Crystal & Space group & Case & Functional & Calculated band gap [eV] & observed \\
\hline
Bi4P3Se & Pm, monoclinic & - & DFT-HSE06 & 0.00 & - \\
(11-20)-oriented AsC2Hf4Te surface & P-6m2, hexagonal & 6.9 Å film & DFT-HSE06 & 0.00 & - \\
CoLa5Sn & P4/mmm, tetragonal & - & DFT-r2SCAN & 0.00 & - \\
(100)-oriented Cd3S5Zn2 surface & C2, monoclinic & 17.9 Å film & DFT (LDA) & 0.89 & - \\
AlAuTi & I4mm, tetragonal & - & DFT-HSE06 & 0.00 & - \\
CdHgTe2 & P21/c & sheet, 1 layer & HSE12 & 2.29 & - \\
Cd2Mg2STe3 & Cm, monoclinic & - & DFT-HSE06 & 1.90 & - \\
Cu2ScSi & Cmcm, orthorhombic & - & DFT-HSE06 & 0.00 & - \\
Ga2PSb & C2/m, monoclinic & - & DFT (LDA) & 0.00 & - \\
(001)-oriented Pt2Rh2Ti3 surface & C2/m, monoclinic & 6.3 Å film & BLYP & 0.00 & - \\
(010)-oriented Cd2HgS2Se surface & Imm2, orthorhombic & 8.4 Å film & HSEsol & 1.82 & - \\
CoCuGe4La2 & Pm, monoclinic & - & DFT-HSE06 & 0.00 & - \\
C4Ti2VW & C2/m, monoclinic & - & DFT-PBEsol & 0.00 & - \\
MgCuAs & - & (11-20) film, about 8 Å thick (on the ordered crystal's own axes) & DFT-HSE06 & 0.67 & - \\
(010)-oriented GeSc3Te2 surface & Fddd, orthorhombic & 8.5 Å film & DFT-r2SCAN & 0.00 & - \\
Cu2In5Sr & C2/m, monoclinic & - & BEEF-vdW & 0.00 & - \\
InAlAsSb & Pmn21 & (100) surface, 10.8 Å film & DFT-HSE06 & 1.70 & - \\
B2Ni3Pt2 & C2/m, monoclinic & - & DFT-HSE06 & 0.00 & - \\
Ti2Ge & P4/nmm & (101) surface, 9.7 Å film & DFT-HSE06 & 0.00 & - \\
(100)-oriented Fr2I4Sn surface & I4/mmm, tetragonal & 12.3 Å film & DFT-HSE06 & 1.83 & - \\
AcZn2VN4 & I-42m & (100) surface, 8.0 Å film & DFT-HSE06 & 1.40 & - \\
(10-10)-oriented Pt7Rh2 surface & P-31m, trigonal & 4.1 Å film & DFT-HSE06 & 0.00 & - \\
Nb2CSb & R-3m & (11-20) surface, 9.8 Å film & r2SCAN+SOC & 0.00 & - \\
BaPb3 & R-3m, rhombohedral & - & DFT-HSE06 & 0.00 & band gap 0 eV (a metal, no gap) \\
(11-20)-oriented KLiSbTl surface & R3m, rhombohedral & 7.1 Å film & DFT-r2SCAN & 0.44 & - \\
Y5Ir4Ni & P4/mmm & - & r2SCAN+rVV10 & 0.00 & - \\
PdNi2B & Cmcm & (001) surface, 13.3 Å film & DFT-HSE06 & 0.00 & - \\
CuSrZn & P-62m, hexagonal & - & DFT (LDA) & 0.00 & - \\
(10-10)-oriented CdPb2STe2 surface & P-3m1, trigonal & 11.3 Å film & MS1 & 0.37 & - \\
Sn6Te4S5 & P1 & - & r2SCAN+rVV10 & 0.00 & - \\
(100)-oriented Pt5Sc2Zn surface & Pbam, orthorhombic & 8.3 Å film & DFT-HSE06 & 0.00 & - \\
(001)-oriented Co5Se8 surface & F-43m, cubic & 14.5 Å film & DFT-HSE06 & 0.00 & - \\